TiZr4Zn3 (P4/mmm)
functional: PBEsol
density of states within about 0.2 eV of the Fermi level: 0.761 states/eV per atom

aluminium nitride (AlN) (F-43m), -1% uniaxial strain along [111]
functional: sX-LDA
computed smallest direct gap: 5.166 eV
measured: AlN (F-43m): smallest direct gap = 5.93 eV (film, spectroscopic ellipsometry)

Na<sub>3</sub>MoO<sub>3</sub>F<sub>3</sub> (R3), -1.5% biaxial strain in the (0001) plane
functional: r²SCAN0
computed smallest direct gap: 6.817 eV

CuBS2 (I-42d), +1% biaxial strain in the (110) plane
functional: PBEsol
computed smallest direct gap: 1.669 eV
measured: unstrained CuBS2 (I-42d): band gap = 3.61 eV (powder, UV-Vis diffuse reflectance)

InAl<sub>2</sub>P<sub>2</sub>Sb (I-4m2), at 4 GPa
functional: r²SCAN
computed smallest direct gap: 1.357 eV

PdNiO2 (R-3m)
functional: r²SCAN
volume: 11 Å³/atom

CaO<sub>4</sub>Br<sub>2</sub> (Ccce)
functional: rVV10
bulk modulus: 37 GPa

ordered In<sub>0.6</sub>Al<sub>0.4</sub>P<sub>0.2</sub>As<sub>0.8</sub> (R3m)
functional: WC
remark: doubtful: it includes the strain energy of another functional's geometry
formation energy: -0.3 eV/atom

Ca4P2ClBr (P2/m), on the lattice of Sr4P2ClBr
functional: PBEsol
lowest optical phonon at the zone centre (negative if imaginary): -44.73 cm⁻¹
mean electronic relative permittivity: 5.245
long-wavelength refractive index (mean over directions): 2.290

Ba<sub>2</sub>ZnSi (R3m), on the lattice of Ba2AuSi
functional: r²SCAN
density of states within about 0.2 eV of the Fermi level: 0.709 states/eV per atom
mean Fermi velocity: 2.393 10⁵ m/s
Drude plasma energy (mean over directions): 1.610 eV
Drude plasma energy (in the basal plane): 1.662 eV
Drude plasma energy (along c): 1.500 eV
resistivity times mean free path, ρλ (mean over directions): 52.42 10⁻¹⁶ Ω m²

CaAgZnAl<sub>2</sub> (Imm2)
functional: HSE06
remark: doubtful: it includes the strain energy of another functional's geometry
formation energy: -0.2 eV/atom

Mn<sub>3</sub>Co<sub>4</sub>Ge (I4/mmm)
functional: PBEsol
density of states within about 0.2 eV of the Fermi level: 0.583 states/eV per atom
spin polarisation near the Fermi level: 98.25 %
shear modulus (Hill average): 109.7 GPa
Young's modulus (Hill average): 283.7 GPa
elastic constant C11: 399.3 GPa
elastic constant C12: 103.0 GPa

Na2SrPbCl6 (R3), +2.25% shear strain between [11-20] and [1-100]
functional: r²SCAN
energy relative to the unstrained cell: 0.343 meV/atom
shear stress: 0.172 GPa

Zr<sub>4</sub>Al<sub>7</sub>B (P-6m2)
functional: PBEsol
bulk modulus: 115 GPa

InAlO<sub>3</sub> (R-3)
functional: PET-OMat-S (machine-learned potential)
bulk modulus: 183 GPa

NaTlSSe (I2<sub>1</sub>2<sub>1</sub>2<sub>1</sub>)
functional: LDA
remark: doubtful: it includes the strain energy of another functional's geometry
formation energy: -0.6 eV/atom

RbNa<sub>2</sub>TaSe<sub>4</sub> (I-42m), at 4 GPa
functional: r²SCAN
computed smallest direct gap: 2.314 eV

YScIn<sub>2</sub>N<sub>4</sub> (C2/m)
functional: SOGGA
remark: doubtful
hole mass (harmonic mean over directions): 0.406 m_e

calcium dicarbide-III
functional: PET-MAD-S 1.6+D3(BJ) (machine-learned potential)
volume: 16 Å³/atom
measured: CaC2 (P-1): volume = 16.32 Å³/atom (diffraction)

MgZnCuInS<sub>4</sub> (I-4)
functional: r²SCAN
remark: without LO-TO splitting
highest zone-center phonon frequency: 353 cm-1

Rb<sub>2</sub>GeSeTe (P2<sub>1</sub>/m)
functional: r²SCAN
remark: without LO-TO splitting
highest zone-center phonon frequency: 256 cm-1

LaTi<sub>2</sub>PdIr (I4mm)
functional: PBEsol
remark: without LO-TO splitting
highest zone-center phonon frequency: 278 cm-1

SrLaAgAl (F-43m), on the lattice of SrLaAgSn
functional: WC
density of states within about 0.2 eV of the Fermi level: 0.771 states/eV per atom
mean Fermi velocity: 3.841 10⁵ m/s

SrPtGa (P-6m2)
functional: r²SCAN
formation energy: -0.9 eV/atom